Computed values

We ran DFT-HSE06 on Ca$_{3}$SiO (Imma) (+2% uniaxial strain along [100], other dimensions held) and found that its mean nearest-neighbour distance is 2.522 Å, its shortest Si–neighbor distance in the first coordination shell is 3.102 Å and its distance from Si to its farthest first-shell neighbor is 3.575 Å.
We ran DFT-HSE06 on Li$_{3}$CoC$_{4}$ (Immm) and found that its ΔH$_{f}$ is 0.17 eV/atom.
When Ti$_{3}$Pt (Cmcm) is calculated with PET-OMat-S (machine-learned potential), the ΔH$_{f}$ is -0.47 eV/atom.
When Hf2Ir2Zn (P4/mbm) is calculated with TM (remark: doubtful: it includes the strain energy of another functional's geometry), the ΔH$_{f}$ is -0.57 eV/atom.
When Ir$_{4}$In$_{3}$Pb$_{3}$ (P2/m) is calculated with DFT-r2SCAN, the unit-cell parameter a is 5.556 Å, the b is 4.617 Å, the length of lattice vector c is 8.069 Å, the ρ$_{calc}$ is 13.92 g/cm3, the mean nearest-neighbour distance is 2.759 Å and the cell angle beta (conventional cell) is 90.02 °.
We ran PBEsol+DMFT on Fe$_{2}$PtPd$_{2}$Ni$_{2}$ (C2/m) and found that its largest local d moment surviving at long times in the paramagnet is 2.718 μ_B and its highest instantaneous on-site magnetic moment of the d electrons is 2.889 μ_B.
Experiment gives Co0.5Mn0.5B (alloy, Pnma) at ambient pressure a saturation moment per atom of 0.4245 μB (VSM). We ran DFT-PBEsol on MnCoB$_{2}$ (Pmc2$_{1}$) (at 8 GPa) and found that its net magnetization is 0.46 μ_B/atom.
When Cs2AgInCl6 double perovskite (Fm-3m) is calculated with vdW-DF-cx, the calculated direct band gap is 0.872 eV.
We ran DFT-PBEsol on wurtzite aluminum nitride (P6$_{3}$mc) (+2.25% shear strain between [11-20] and [1-100]) and found that its directional harmonic mean hole mass ⟨1/m$_{h}$*⟩⁻¹ is 0.681 m0, its E$_{strained}$ − E$_{unstrained}$ is 1.977 meV/atom and its σ$_{shear}$ is 2.688 GPa.
When RhRu$_{5}$ (Cmmm) is calculated with DFT-r2SCAN, the bulk modulus B$_{0}$ is 325 GPa.
We ran SevenNet-l3i5 (machine-learned potential) on TaZn2 (Fd-3m) and found that its average volume per atom is 15.0 Å³ per atom.
When NpPt (Cmcm) (+3% biaxial strain in the (001) plane, other dimensions held) is calculated with DFT-r2SCAN, the net magnetization is 2.10 μ_B/atom.
We ran r2SCAN+D3(BJ)-ATM on Mo$_{4}$Se$_{6}$TeS (P1) and found that its electronic density of states near the Fermi level (within about 0.4 eV) is 0.252 states/eV per atom.
We ran GFN1-xTB (tight binding) on ordered Si$_{0.5}$Sn$_{0.5}$ (P3m1) (-1.5% biaxial strain in the (0001) plane) and found that its average volume per atom is 27.0 Å³ per atom.
When HgBH$_{5}$ (C2/c) is calculated with DFT (LDA) (remark: doubtful: it includes the strain energy of another functional's geometry), the ΔH$_{f}$ is 0.11 eV/atom.
When KInCl$_{3}$ (R-3) is calculated with SevenNet-l3i5 (machine-learned potential), the G$_{Hill}$ is 4.70 GPa, the aggregate Young's modulus Y (VRH) is 12.77 GPa, the second-order elastic constant C$_{11}$ is 23.11 GPa, the second-order elastic constant C$_{12}$ is 13.95 GPa, the second-order elastic constant C$_{13}$ is 10.90 GPa and the second-order elastic constant C$_{33}$ is 19.97 GPa.
We ran RS-DDH on RbPH (P1) (on the lattice of CsPH) and found that its calculated direct band gap is 3.815 eV.
When BaTeCl$_{6}$ (C2) is calculated with DFT-PBEsol, the average volume per atom is 30.2 Å³ per atom.
We ran DFT-r2SCAN on NdRu2AsP (I4mm) (on the lattice of LaRu2AsP) and found that its calculated bandgap energy is 0.00 eV.
When ordered AlAs$_{0.25}$Sb$_{0.75}$ (I-42m) is calculated with DFT-PBEsol (remark: without LO-TO splitting), the highest optical phonon frequency at Γ is 348 1/cm.
We ran SevenNet-l3i5 (machine-learned potential) on HfSn3S6Se2 (C2) and found that its ΔH$_{f}$ is -0.64 eV/atom.
We ran r2SCAN+D3(BJ) on Sr$_{6}$SbP$_{5}$ (P31m) (remark: doubtful: it includes the strain energy of another functional's geometry) and found that its ΔH$_{f}$ is -1.22 eV/atom.
When FeTi$_{2}$S$_{4}$ (Fd-3m) (at 6 GPa) is calculated with PET-OMat-S (machine-learned potential), the average volume per atom is 16.4 Å³ per atom.
When HfSeTe (P2$_{1}$/m) is calculated with MS0, the electronic density of states near the Fermi level (within about 0.2 eV) is 0.087 states/eV per atom.
We ran PET-OMat-S (machine-learned potential) on Cu3Co4Ru (Cm) and found that its average volume per atom is 11.7 Å³ per atom.
We ran DFT-PBEsol on ScMnPd$_{2}$ (P4/mmm) and found that its net magnetization is 0.96 μ_B/atom.
Measurements on Pb3O2Br2 (Pnma) find a volume of 25.20 Å³/atom (diffraction). We ran MACE-MPA-0 (machine-learned potential) on Pb$_{3}$O$_{2}$Br$_{2}$ (C2/m) and found that its average volume per atom is 27.6 Å³ per atom.
We ran DFT-r2SCAN on KNaZnCdSbAs (P3m1) and found that its ΔH$_{f}$ is -0.48 eV/atom.
When Ru$_{2}$RhNi$_{2}$Ga$_{5}$ (R-3m) (+0.5% uniaxial strain along [0001]) is calculated with DFT-r2SCAN, the optical reflectivity at a wavelength of 589 nm is 48.46 %, the real refractive index (589 nm) is 2.689, the extinction coefficient κ (λ = 589 nm) is 2.695, the real refractive index (193 nm) is 2.471 and the extinction coefficient κ (λ = 193 nm) is 2.203.
We ran HISS on C6H5IN2 (P-1) and found that its calculated bandgap energy is 2.47 eV.
When ScNb$_{2}$Al$_{4}$ (I4/mmm) (on the lattice of LuNb2Al4) is calculated with OFR2, the electronic density of states near the Fermi level (within about 0.2 eV) is 0.454 states/eV per atom.
When Mo$_{4}$Rh$_{3}$Ni$_{3}$ (P3m1) is calculated with DFT-PBEsol, the ρ$_{calc}$ is 10.66 g/cm3, the mean nearest-neighbour distance is 2.592 Å, the unit-cell parameter a is 2.693 Å, the length of lattice vector c is 21.55 Å and the avg. NN distance at the Rh site (12 neighbors) is 2.648 Å.